Calculated properties

Ta2O5 (Pbam) by DFT-PBEsol → volume 17.4 Å^3/atom; vs measured: Ta2O5 (Pmmm): volume 12.73 Å³/atom (diffraction)
Al2C2Ta (Immm, #71), at 4.5 GPa by DFT-HSE06 → DOS within ~0.2 eV of EF 0.240 states/eV per atom
BaSr2CaMg4Co4Ge8 (I4/mmm) by MACE-MPA-0 (machine-learned potential) → heat of formation -0.19 eV per atom
BaO3Sr2 (C2/m, #12) by DFT-PBEsol → heat of formation -2.72 eV per atom